Calculated properties

[AM05] Sr2Bi2S5 (space group C2/m): calculated band gap = 1.3 eV
[HSE06] KNaTeBr6 (space group P312), [11-20] axis strained uniaxially by +1%: calculated band gap = 3.3 eV
[HSE06] In2Al4P3Sb3 (space group P3m1): calculated band gap = 0.3 eV
[B3LYP] kesterite-type Cu2ZnSnSe4, ε_biax = +0.5% in the (100) plane: calculated band gap = 1.0 eV [measured: unstrained Cu2ZnSnSe4 (I-4): band gap 1.05 eV (single crystal, electrolyte electroreflectance)]
[HSE06] AgPt (space group P4/nmm), in the unit cell of RuPt: calculated band gap = 0.0 eV
[TASK] wurtzite AlAs (space group P6_3mc), [0001] axis strained uniaxially by -2.4%: calculated band gap = 2.7 eV [measured: unstrained AlAs (sphalerite, F-43m): band gap 2.23 eV (298 K)]
[TASK] rhombohedral ZnIn2S4 (space group R3m), +1% biaxial strain in the (0001) plane: calculated band gap = 1.1 eV [measured: ZnIn2S4 (R3m): optical gap 2.99 eV (from a fit that assumes a direct allowed transition, at 91 K, by optical absorption, on a single crystal)]
[HSE06] Cd2Au3Si (space group R-3m): calculated band gap = 0.0 eV
[HSE06] BaIn2H2 (space group P-3m1): calculated band gap = 0.0 eV
[GFN1-xTB (tight binding)] HfSi3C4 (space group Amm2): calculated band gap = 1.2 eV
[HSE03] Pd2Ga3 (space group P-3m1): calculated band gap = 0.0 eV
[PBEsol] Ga3Al3P2Sb4 (space group P3m1), +0.75% uniaxial strain along [11-20]: calculated band gap = 0.0 eV